First-principles data

When 2H-tin disulfide (under biaxial strain of +0.5% in the (0001) plane) is calculated with PBE+D3(BJ) (remark: doubtful), the harmonic mean of the directional hole effective masses is 0.576 m_0.

When rock-salt NaBr (space group Fm-3m) is calculated with PW91, the calculated VBM–CBM gap is 4.2 eV. Measurements on it find a band gap of 7.1 eV.

When Mg3ZnO4 (space group Cm) is calculated with DFT-PBEsol, the bulk modulus is 126 GPa.

When TiTaMo2 intermetallic (space group P4mm, tetragonal) is calculated with AM05 (remark: without LO-TO splitting), the highest Γ-point phonon frequency is 284 cm^-1.